TlErS2 (R-3m): theory against experiment

Volume: calculated: HSE06 25.95 Å³/atom; r2SCAN 25.61 Å³/atom; MACE-MPA-0 (machine-learned potential) 26.04 Å³/atom; r²SCAN+rVV10 25.14 Å³/atom; PBE 26.06 Å³/atom; PBEsol 24.52 Å³/atom; HISS 25.76 Å³/atom | expt.: 25.41 Å³/atom (diffraction); 25.43 Å³/atom (diffraction)
Lattice constant a: calculated: PBEsol 3.955 Å | expt.: 4.02 Å (alpha-NaFeO2 type)
Density: calculated: r2SCAN 7.06 g/cm³; PBEsol 7.379 g/cm³; PBE 6.94 g/cm³; r²SCAN+rVV10 7.19 g/cm³ | expt.: 6.9 g/cm³ (alpha-NaFeO2 type)
Lattice constant c: calculated: PBEsol 21.72 Å | expt.: 22.47 Å (diffraction); 22.44 Å (diffraction)